cubic spinel CdV2O4: theory against experiment

Volume
- calculated, PBE: 11.83 Å³/atom
- calculated, r2SCAN: 11.7 Å³/atom
- experiment: 11.74 Å³/atom (diffraction)

Density
- calculated, PBE: 5.58 g/cm³
- calculated, r2SCAN: 5.64 g/cm³
- experiment: 5500 kg/m³, or 5.5 g/cm³